* GdBiS3 (Cm, no. 8): DFT (PBEsol) volume per atom 28 Å3/atom
* (11-20)-oriented RbAlSbH surface (R3m, no. 160), 8.7 Å film: r2SCAN meta-GGA ionization potential 3.8 eV
* (110)-oriented Ca4AuSnN2 surface (Amm2, no. 38), 4.3 Å film: r2SCAN meta-GGA vacuum work function 3.2 eV
* ordered Sn0.5GeSi1.5N4 (R-3m, no. 166), arsenic incorporated on the nitrogen sublattice (next to 1 Ge and 3 Si), 1 in 16: AM05 (remark: doubtful: it includes the strain energy of another functional's geometry) energy of substitution 4.0 eV
* (11-20)-oriented CaHSBr surface (P6_3mc, no. 186), 10.8 Å film: DFT (PBEsol) ionization potential 6.1 eV
* MgNbGa2 (P4/mmm), Zn substituting for Mg, 1 in 8: PET-OMat-S (machine-learned potential) energy of substitution -0.1 eV
* Mg2SiO4 (P-3m1, no. 164): SOGGA11 calculated largest energy gap near the Fermi level 5.524 eV, calculated electronic gap between occupied and empty levels 5.524 eV; vs measured: Mg2SiO4 (Pnma): optical gap 8.4 eV (optical absorption and reflectivity)
* MgLa2P2 (P4/mbm): SevenNet-l3i5 (machine-learned potential) (remark: without LO-TO splitting) ω_max(Γ) 298 cm^-1